Simulation summary

We ran DFT-PBEsol on rhombohedral ordered Ga₀.₃₇₅Al₀.₆₂₅P₀.₁₂₅As₀.₈₇₅ (space group R3m, No. 160) (external pressure of 1.5 GPa) and found that its volume per atom is 22 Å3/atom.
When rhombohedral ordered Cd₀.₂₅Zn₀.₇₅S₀.₅Te₀.₅ (space group R3m, No. 160) is calculated with DFT-PBEsol, the volume per atom is 25 Å3/atom.
We ran MACE-MPA-0 (machine-learned potential) on orthorhombic MgGeSbAs (space group Ama2, No. 40) (C2 chemical order, 58% hetero-pairs) and found that its volume per atom is 29 Å3/atom.
When orthorhombic Co₄Ni (space group Immm, No. 71) (-1.6% (100) biaxial strain) is calculated with EAM (force field), the volume per atom is 11 Å3/atom.
We ran DFT-r2SCAN on Mg2TiSiN4 (space group Pmn21) (+1% biaxial strain in the (001) plane) and found that its volume per atom is 12 Å3/atom.
We ran DFT-PBEsol on hexagonal ZrCo₆Pt₄Si₂ (space group P6̄m2, No. 187) and found that its volume per atom is 13 Å3/atom.
We ran MACE-MPA-0 (machine-learned potential) on cubic ScPb₂TaO₆ (space group Fm3̄m, No. 225) and found that its volume per atom is 14 Å3/atom.
We ran vdW-DF-cx on monoclinic SnAsS₃ (space group C2/m, No. 12) and found that its volume per atom is 24 Å3/atom.
We ran rVV10 on hexagonal Ba₄PdCuZn₂ (space group P6̄m2, No. 187) and found that its volume per atom is 37 Å3/atom.
When orthorhombic ordered Hf₀.₅Ti₀.₅VN₂ (space group Pmm2, No. 25) (-1.6% strain applied along the [001] axis) is calculated with DFT-r2SCAN, the volume per atom is 10 Å3/atom.
We ran DFT-r2SCAN on cubic Ca₆Cd₂N (space group Fm3̄m, No. 225) (-1% (111) biaxial strain) and found that its volume per atom is 28 Å3/atom.
We ran PET-OMat-S (machine-learned potential) on orthorhombic Fe₂CoNi₅ (space group Pmmm, No. 47) (+2.4% strain applied along the [001] axis) and found that its volume per atom is 11 Å3/atom.
We ran DFT-r2SCAN on trigonal B₂Al₂NP₃ (space group P3m1, No. 156) (-0.5% strain applied along the [112̄0] axis) and found that its volume per atom is 13 Å3/atom.
When tetragonal Ta₂CrAg (space group P4/mmm, No. 123) is calculated with MACE-MPA-0 (machine-learned potential) (remark: doubtful: it relaxed to a cell whose proportions differ from the given one's by over 8%), the volume per atom is 17 Å3/atom.
When Si8C2SnGe5 (space group Fmm2) is calculated with DFT-r2SCAN, the volume per atom is 19 Å3/atom.
When tetragonal HfMo₇ (space group P4/mmm, No. 123) is calculated with MACE-MPA-0 (machine-learned potential), the volume per atom is 16 Å3/atom.
Experiment gives CBr2Se4 (Pna21) a volume of 26.82 Å³/atom (diffraction). We ran rVV10 on CBr2Se4 (space group Pna21) and found that its volume per atom is 27 Å3/atom.
We ran DFT-PBEsol on rhombohedral ordered In₀.₅Al₀.₅P₀.₇₅Sb₀.₂₅ (space group R3m, No. 160) and found that its volume per atom is 25 Å3/atom.
We ran DFT-HSE06 on orthorhombic CsAlTe₂ (space group Immm, No. 71) (external pressure of 2 GPa) and found that its volume per atom is 37 Å3/atom.
We ran EAM (force field) on tetragonal MgPd₄Ag₄ (space group I4/mmm, No. 139) (+1.5% (110) biaxial strain) and found that its volume per atom is 17 Å3/atom.
When trigonal PtF₃ (space group P321, No. 150) is calculated with DFT-r2SCAN, the volume per atom is 16 Å3/atom.
We ran PET-MAD-S 1.6 (machine-learned potential) on tetragonal GeSnC (space group I4₁md, No. 109) and found that its volume per atom is 18 Å3/atom.
We ran DFT-PBEsol on cubic ScPtAuAl (space group F4̄3m, No. 216) and found that its volume per atom is 16 Å3/atom.
When rhombohedral La₆IrO₁₂ (space group R3̄, No. 148) is calculated with DFT (LDA), the volume per atom is 15 Å3/atom.